First-principles data

An atomically thin sheet of GeSe2 (space group P-3m1, trigonal) (N = 2 layers) was studied in RPBE+D3 (remark: doubtful), where its workfunction equals 5.24 eV.

An atomically thin sheet of WNbS4 (space group Pmma, orthorhombic) (N = 2 layers) was studied in r2SCAN+rVV10, where its workfunction equals 6.12 eV.

A (100) slab of NiPdSi2 (space group Pmn2_1, orthorhombic) (6.8 Å thin film) was studied in LDA, where its workfunction equals 4.74 eV.

Within PBE, a (0001) slab of MnV2 (space group P-3m1, trigonal) (10.4 Å thin film) (remark: doubtful) is found to have a workfunction of 3.69 eV.

A sheet of HfSTe (space group P3m1) (3 layers) was studied in PBE+D3(BJ) (remark: doubtful), where its workfunction equals 4.63 eV.

In the lab, NbN (phase not stated) shows a work function of 3.92 eV. Within RPBE, the (11-20) surface of WC-type NbN (space group P-6m2) (8.9 Å film) is found to have a workfunction of 3.92 eV.

The (001) surface of NbPdSi (space group Pnma) (15.0 Å film) was studied in PBE, where its workfunction equals 4.21 eV.

Within LDA, a (010) slab of Ag3O4 (space group P2_1/c, monoclinic) (9.2 Å thin film) is found to have a workfunction of 6.47 eV.

In the lab, WSi2 (I4/mmm) shows a work function of 4.7 eV (300 K). The (110) surface of tetragonal WSi2 (space group I4/mmm) (9.1 Å film) was studied in PBEsol, where its workfunction equals 4.42 eV.

Within r2SCAN, a (100) slab of MoWN (space group I-4m2, tetragonal) (4.2 Å thin film) is found to have a workfunction of 4.10 eV.

A (010) slab of Zn2NbZr (space group Amm2, orthorhombic) (4.7 Å thin film) was studied in optB88-vdW, where its workfunction equals 3.19 eV.

Within PBE+D4, a (110) slab of Cu2SrN2 (space group P2/m, monoclinic) (12.5 Å thin film) is found to have a workfunction of 2.89 eV.

Within PBE, a (110) slab of MoW2Ta2 (space group I4mm, tetragonal) (4.6 Å thin film) is found to have a workfunction of 4.55 eV.

As measured, HfSi2 (Cmcm) has a work function of 4.51 eV (298 K). Within PBE, a (001) slab of C49 HfSi2 (space group Cmcm, orthorhombic) (5.5 Å thin film) is found to have a workfunction of 4.33 eV.

A (001) slab of PdAs2 (space group C2/c, monoclinic) (10.6 Å thin film) was studied in LDA, where its workfunction equals 4.99 eV.

The (001) surface of WMo6 (space group C2/m) (5.2 Å film) was studied in PBE, where its workfunction equals 3.75 eV.

Within PW91, a (10-10) slab of SiAl2 (space group P-3m1, trigonal) (17.2 Å thin film) is found to have a workfunction of 4.21 eV.

Within r2SCAN+rVV10, a (100) slab of CoLiAs (space group P4/nmm, tetragonal) (7.5 Å thin film) is found to have a workfunction of 4.24 eV.

Within PBE, a (001) slab of RhRuO4 (space group P2_1/c, monoclinic) (5.1 Å thin film) is found to have a workfunction of 5.37 eV.

Within AM05, the (001) surface of CrB-type BaPb (space group Cmcm) (9.6 Å film) is found to have a workfunction of 2.43 eV.

In the lab, Y (P63/mmc) shows a work function of 3.1 eV (photoelectric measurement). A (10-10) slab of hcp Y (space group P6_3/mmc, hexagonal) (9.3 Å thin film) was studied in PBEsol, where its workfunction equals 3.37 eV.

The (100) surface of HfIrSi2 (space group Pmn21) (8.1 Å film) was studied in PBEsol, where its workfunction equals 4.57 eV.

A (110) slab of WGeSi (space group P4/mmm, tetragonal) (9.2 Å thin film) was studied in PBE, where its workfunction equals 4.41 eV.

The (001) surface of HfZr2CN2 (space group Immm) (4.9 Å film) was studied in PBE, where its workfunction equals 2.59 eV.